Compound; Space group; System; Theory; Volume [Å³/atom]; experiment
TiV4W; F-43m; +1% biaxial strain in the (001) plane; HSE06 hybrid DFT; 14.1; -
cubic lead metasilicate; Pm-3m; -; AFQMC; 10.1; PbSiO3 (P2/c): volume 14.79 Å³/atom (diffraction)
tetragonal Ga3NAs2; I-4m2; +1% biaxial strain in the (001) plane; r2SCAN meta-GGA; 18.6; -
monoclinic niobium monosulfide; Cm; -; r2SCAN+rVV10; 16.6; NbS (P-6m2): volume 15.55 Å³/atom (diffraction)
trigonal ordered W0.5Mo0.5Al5; P312; -; EAM (force field); 17.0; -
InAl2NAs2; Cm; -; GGA-PBEsol; 19.2; -
rutile-type ruthenium(IV) oxide; -; -; PET-OMat-S (machine-learned potential); 10.6; volume 10.45 Å³/atom (diffraction)
monoclinic Rb2NaGaI4; P2/m; -; r2SCAN+SOC; 42.4; -